Experimentally, SiC (3-layer polytype, F-43m) at ambient pressure has a highest zone-centre phonon of 795 cm⁻¹ (Raman). rev-vdW-DF2 predicts that SiC [Cmmm] (at 9 GPa) (remark: doubtful: the k-mesh, or the interpolation on it, may be too coarse; without LO-TO splitting) has a highest phonon wavenumber at q = 0 (without LO–TO splitting) of 1443 cm-1.
DFT-PBEsol predicts that As4 Ga1 In3 [No. 38] has a highest phonon frequency at q = 0 for the cell used in the calculation of 243.9 cm-1 and an alloy formation enthalpy from the P42/mnm parent compounds InAs and GaAs of 15.38 meV/atom.